{"compound": "WC-type NbN", "space_group": "P-6m2", "system": "+2% biaxial strain in the (0001) plane, other dimensions held", "method": "LDA+SOC", "electronic DOS in a window of about ±0.2 eV centered on the Fermi energy [states/eV per atom]": 0.134}
{"compound": "MnVSi2", "space_group": "P21, monoclinic", "method": "GGA-PBEsol", "electronic DOS in a window of about ±0.2 eV centered on the Fermi energy [states/eV per atom]": 0.799, "spin polarisation of the electronic states near the Fermi level [%]": 2.21, "largest atomic spin magnetic moment [Bohr magnetons]": 0.692}
{"compound": "galena (lead monosulfide)", "method": "WC", "calculated band gap [eV]": 0.37, "observed": "band gap = 0.4 eV (galena)"}
{"compound": "Sr2HfTiO6", "space_group": "Amm2, orthorhombic", "system": "+1.5% biaxial strain in the (001) plane", "method": "GGA-PBE", "me* [m_e]": 2.09}
{"compound": "molybdenum(III) sulfide", "space_group": "P21/m, monoclinic", "system": "-1.2% biaxial strain in the (100) plane", "method": "GFN1-xTB (tight binding)", "remark": "doubtful: it relaxed to a cell whose proportions differ from the given one's by over 8%", "calculated band gap [eV]": 0.00}
{"compound": "HfW3Mo2N6", "space_group": "C2/m, monoclinic", "system": "at 2 GPa", "method": "LDA", "V/N [Å³ per atom]": 9.9}
{"compound": "cubic perovskite caesium magnesium fluoride", "method": "r²SCAN", "enthalpy of formation [eV/atom]": -3.46}
{"compound": "fcc yttrium", "method": "revTPSS", "stiffness matrix element C44 [GPa]": 34.77}
{"compound": "InGaSe2", "space_group": "R3m, rhombohedral", "system": "+3% uniaxial strain along [1-100]", "method": "PBE0@PBE", "remark": "doubtful: a single step from semilocal orbitals may not be sound here", "calculated band gap [eV]": 1.20}
{"compound": "A-type yttrium sesquioxide", "space_group": "P-3m1, trigonal", "method": "r²SCAN", "unit cell dimension a [Å]": 3.656, "cell length c [Å]": 5.848, "mass density [g cm⁻³]": 5.538, "average nearest-neighbor distance [Å]": 2.271, "observed": "Y2O3 (cubic, Mn2O3 type, Ia-3): density = 5.01 g/cm³ (X-ray cell dimensions)"}
{"compound": "La2Co2AlAs", "space_group": "P4mm", "system": "+1.5% biaxial strain in the (001) plane", "method": "GGA-PBE", "lattice strain Δd/d0 of the (001) planes [%]": -1.627}
{"compound": "HfZrI8", "space_group": "P2, monoclinic", "method": "PET-MAD-S 1.6+D3(BJ) (machine-learned potential)", "enthalpy of formation [eV/atom]": -1.35}
{"compound": "AuInCl4", "space_group": "C2/m, monoclinic", "method": "LDA (VWN)", "calculated minimum direct band gap [eV]": 0.709}
{"compound": "Ge3Si2C", "space_group": "I-4m2, tetragonal", "method": "LDA", "V/N [Å³ per atom]": 17.5}
{"compound": "InGa2N3", "space_group": "P63mc, hexagonal", "system": "+2% uniaxial strain along [11-20]", "method": "GFN1-xTB (tight binding)", "V/N [Å³ per atom]": 14.4}
{"compound": "pyrophanite (manganese metatitanate)", "space_group": "R-3, rhombohedral", "system": "on the lattice of ZnTiO3", "method": "GGA-PBEsol", "largest atomic spin magnetic moment [Bohr magnetons]": 4.263, "observed": "unstrained MnTiO3 (R-3): ordered moment = 4.55 μB (powder, for Mn, 4.2 K, neutron diffraction)"}
{"compound": "ScInH2F2", "space_group": "R3m", "system": "on the lattice of ScAuH2F2", "method": "vdW-DF-cx", "calculated band gap [eV]": 0.48}
{"compound": "Fe2Si3", "space_group": "P-4c2, tetragonal", "system": "+1.5% uniaxial strain along [100], other dimensions held", "method": "GGA-PBEsol", "average nearest-neighbor distance [Å]": 2.207, "distance from silicon to the closest atom in its first coordination shell [Å]": 2.191, "longest Si–neighbour distance in the first coordination sphere [Å]": 2.449}
{"compound": "tetragonal lead(II) titanate", "space_group": "P4mm, tetragonal", "system": "+1.6% biaxial strain in the (001) plane", "method": "GGA-PBEsol", "remark": "without LO-TO splitting", "highest optical phonon frequency at Γ [cm⁻¹]": 614, "observed": "unstrained PbTiO3 (tetragonal, P4mm): highest zone-centre phonon = 794 cm⁻¹ (single crystal, A1(LO3) mode, Raman)"}
{"compound": "GeSc2SeTe3", "space_group": "Imm2", "method": "PET-MAD-S 1.6 (machine-learned potential)", "lowest optical phonon frequency at Γ (imaginary shown as negative) [cm⁻¹]": -102.9}
{"compound": "ZrSi2Ge3", "space_group": "P3m1", "method": "PET-OMat-S (machine-learned potential)", "V/N [Å³ per atom]": 24.1}
{"compound": "InAlP2", "space_group": "P-4m2, tetragonal", "system": "+1% uniaxial strain along [110], other dimensions held", "method": "GGA-PBE", "lowest optical phonon frequency at Γ (imaginary shown as negative) [cm⁻¹]": 102.5}
{"compound": "In3AlO6", "space_group": "R3", "method": "LDA", "enthalpy of formation [eV/atom]": -2.28}
{"compound": "Sr4Ca3Ni3", "space_group": "P63mc, hexagonal", "method": "GGA-PBE", "magnetic moment [μB per atom]": 0.00}